Simulation summary

[r2SCAN] ScZr4Se8 [R-3m]: magnetic moment = 0.00 μB per atom
[r2SCAN] TiVAl2 [P4/mmm]: formation enthalpy = -0.37 eV/atom
[r2SCAN] Ta6Co7 [R-3m]: rigidity modulus = 103 GPa, Young's modulus = 265 GPa
[Boltzmann equation in r2SCAN] YAlSe3 [P21/c], temperature: 300: r2SCAN direction-averaged lattice thermal conductivity κ_L at 300 K = 0.90 W/m·K, smallest eigenvalue of the κ_L tensor at 300 K (r2SCAN-BTE) = 0.82 W/m·K, κ_L,max/κ_L,min at 300 K (r2SCAN, BTE) = 1.16, average phonon broadening relative to mode frequency at 300 K from the BTE with the r2SCAN functional = 2.20 %, off-diagonal fraction κ_OD/κ_L at 300 K (BTE, r2SCAN) = 29.00 %
[HSE06] CdZnSeS [I212121]: calculated lowest direct bandgap = 2.16 eV [lab value: Cd0.5Zn0.5S0.5Se0.5 (wurtzite, P63mc): band gap 2.45 eV (film, 300 K, optical transmission)]
[Meep, on r2SCAN] ZrBi [Cmcm]: wire-grid polarisation extinction ratio for 365 nm light = 37.3 dB, wire-grid polarizer transmittance at 365 nm = 64 %
[r2SCAN] HfMoRe2 [Fm-3m]: magnetic moment = 0.00 μB per atom
[r2SCAN+U] Ga2Al2Sb2O9 [Pbam]: calculated band-gap energy = 3.22 eV
[r2SCAN] Y3Ge3Si2 [P-62m]: ρ_calc = 5.38 g/cm3, ΔE vs. competing phases = 10 meV atom⁻¹, atomisation energy per atom = 4.91 eV/atom, density of states at the Fermi energy = 0.48 per eV per atom
[r2SCAN+DMFT at 600 K with a fixed double counting, paramagnetic, from the conductivity under 0.5 eV] MgFe6Ge6 [P6/mmm]: DMFT plasma frequency from the optical conductivity below 0.5 eV = 3.91 eV
[Boltzmann equation in r2SCAN+rVV10] Rb3SbSe4 [Pnma]: off-diagonal fraction κ_OD/κ_L at 300 K (BTE, r2SCAN) = 40.21 %, κ_L,max/κ_L,min at 300 K (r2SCAN, BTE) = 1.28, smallest eigenvalue of the κ_L tensor at 300 K (r2SCAN-BTE) = 0.29 W/m·K, average phonon broadening relative to mode frequency at 300 K from the BTE with the r2SCAN functional = 5.39 %, r²SCAN+rVV10 κ_l,avg at T = 300 K = 0.342 W/m·K
[perturbation theory (r2SCAN)] ordered Hg0.25Cd0.75Te [P-43m]: ε_∞ (AMSET input) = 8.8